First-principles data

When monoclinic O8P2RbTa (C2/m) is calculated with r2SCAN, the bulk modulus is 33 GPa.
When orthorhombic calcium stannate is calculated with r2SCAN, the bulk modulus is 166 GPa. Experiment gives it a bulk modulus of 163 GPa (high-pressure diffraction).